Q: What does PBEsol give for the (10-10) surface of CdZrN2 (R-3m) (5.7 Å film)?
A: The mean distance to the closest neighbouring atom is 2.024 Å, the z_max − z_min of the slab's atomic positions is 8.004 Å and the shortest interatomic distance d_min is 1.921 Å.

Task: estimate the PBE result for As substituting for Ge (next to 4 Ge) in Ge2Si (Imma) (1 in 20) (remark: doubtful: it includes the strain energy of another functional's geometry).
Answer: ΔE_sub 0.52 eV

Task: estimate the PBE+D3(BJ) result for Te incorporated on the Se sublattice (Te_Se) in monoclinic SnSSe (P2/m) (1/8 substitution).
Answer: theoretical widest band gap in the vicinity of the Fermi level 0.497 eV and theoretical energy gap between occupied and unoccupied states 0.497 eV
Experiment gives SnSSe (alloy, P-3m1) a band gap of 1.59 eV (nanostructure, diffuse reflectance).

Task: estimate the PBE0 result for TiSnS4 (P-3m1).
Answer: theoretical widest band gap in the vicinity of the Fermi level 1.734 eV and theoretical energy gap between occupied and unoccupied states 1.734 eV